Computed values

1T-PdSe2 (P-3m1), -2.4% uniaxial strain along [0001]; r²SCAN; cell volume per atom 20 Å³ per atom; vs observed: unstrained PdSe2 (Pbca): volume = 21.20 Å³/atom (diffraction)